Simulation summary

At the rSCAN level, YTaN2F2 in P-4m2 shows an average electron effective mass of 0.76 m₀.
According to PBEsol+U, CuCrO<sub>2</sub> (copper(I) chromite) in C2/m, no. 12 has a maximum local spin moment of 2.761 Bohr magnetons. In the lab, CuCrO2 (R-3m) shows an ordered moment of 2.8 μB (for Cr, give or take 0.2, the largest moment of an elliptical helix, at 5 K, by neutron diffraction, on a single crystal).
According to PBE, CaCN<sub>2</sub> (calcium carbodiimide) in R-3m, no. 166 (uniaxial strain ε = -2.4% along [11-20]) has a V/N of 14.7 Å^3/atom. As measured, unstrained CaCN2 (R-3m) has a volume of 14.54 Å³/atom (diffraction).
According to PBE, cubic Laves phase LaNi<sub>2</sub> (+1% equibiaxial strain in (110)) has a density of 8.413 g/cc, an average distance from each atom to its closest neighbor of 2.746 Å, a shortest La–neighbor distance in the first coordination shell of 3.038 Å, a longest La bond length in the first coordination shell of 3.210 Å and an ε<sub>⊥</sub> (normal to the (110) plane) of -1.065 %.
According to PBE+D3(BJ), InTaS<sub>2</sub>Se<sub>2</sub> in Pm, no. 6 has a minimum optical phonon frequency ω<sub>min</sub> at the Γ point (imaginary modes negative) of -111.8 cm⁻¹.
At the PBE+U level, Sr<sub>2</sub>WVO<sub>6</sub> in Fm-3m, no. 225 shows a magnetic moment of 0.00 μ_B/atom.
According to HSE06@PBE, In2Te3 in Cc (on the lattice of Ga2Te3) has a theoretical minimum vertical band gap of 0.764 eV. When unstrained In2Te3 (F-43m) is measured, the smallest direct gap is 1.14 eV (298 K).
According to PW91, Sc<sub>2</sub>GaN<sub>3</sub> in P-3m1, no. 164 (with the lattice vectors of Sc<sub>2</sub>AlN<sub>3</sub>) has a theoretical energy gap of 0.79 eV.
At the LDA level, a freestanding sheet of MgP<sub>2</sub>ZrS<sub>6</sub> shows a Fermi-level density of states of 0.521 states/eV per atom.
At the PBE+D3 level, InGaAl2N4 in I-4 (under 7.5 GPa) shows a V/N of 11.5 Å^3/atom.
At the LDA level, a freestanding sheet of C (carbon) (-0.5% in-plane uniaxial strain perpendicular to the shortest lattice vector) (remark: doubtful: the k-mesh, or the interpolation on it, may be too coarse; without LO-TO splitting) shows a highest optical phonon frequency at Γ of 1623 cm⁻¹.
According to LDA, Fe<sub>3</sub>Co in Cmmm, no. 65 (uniaxial strain ε = +1.5% along [001]) has a longest Co bond length in the first coordination shell of 2.397 Å and an average transverse strain of -0.393 %.
At the r²SCAN level, ScCrH2 in Pmmm (+2% uniaxial strain along [001]) shows a magnetic moment of 0.59 μ_B/atom.
At the PBE level, Ti<sub>3</sub>VO<sub>8</sub> in P-4m2, no. 115 (uniaxially strained by +3% along [001], zero transverse strain) shows a maximum local spin moment of 0.988 Bohr magnetons, an E<sub>strained</sub> − E<sub>unstrained</sub> of 5.388 meV per atom and a uniaxial stress (tension positive) of 5.130 GPa.
At the rev-vdW-DF2 level, SiCN<sub>2</sub>H<sub>5</sub>BrCl<sub>2</sub> in Pmm2, no. 25 (1 GPa) shows a longest C bond length in the first coordination shell of 1.091 Å and a volumetric strain of -4.378 %.
At the PBEsol level, Cd<sub>2</sub>SSe in Pmn2<sub>1</sub>, no. 31 (applied [100]–[010] shear of +1.2%) shows an E<sub>strained</sub> − E<sub>unstrained</sub> of 0.178 meV per atom and a shear stress σ<sub>s</sub> of 0.177 GPa.
According to rVV10, TiPdS<sub>4</sub> in P2/m, no. 10 has a density of 4.035 g/cc, an average distance from each atom to its closest neighbor of 2.445 Å, a length of lattice vector a of 5.533 Å, a b of 3.525 Å, a c-axis length of 5.961 Å and a β (conventional cell) of 90.89 °.
According to PBE, Mo2Al3 in I4/mmm has a minimum optical phonon frequency ω<sub>min</sub> at the Γ point (imaginary modes negative) of 135.4 cm⁻¹.
At the PBE level, TlAlF<sub>4</sub> (thallium tetrafluoroaluminate) in I4/mcm, no. 140 (+1.5% (110) biaxial strain, out-of-plane dimension fixed) shows a theoretical minimum vertical band gap of 4.187 eV.
At the LDA level, SnSSe in P-3m1, no. 164 shows a directionally averaged hole effective mass (harmonic mean) of 0.714 m₀.
According to PBEsol, TaNbC<sub>2</sub> in P-3m1, no. 164 has a V/N of 11.0 Å^3/atom.
According to PET-OMat-S (machine-learned potential), NaBiTiSnO<sub>6</sub> in R3, no. 146 (uniaxial strain ε = -3% along [11-20]) has a V/N of 12.6 Å^3/atom.
According to PBEsol, Si8CGe7 in C2 (+0.75% biaxial strain in the (001) plane) (remark: doubtful: the gap is so narrow that the bands may be inverted) has an average electron effective mass of 0.28 m₀.
According to HSE03, CuAlC2O6 in R-3 (-0.75% biaxial strain in the (0001) plane) has a theoretical minimum vertical band gap of 3.163 eV.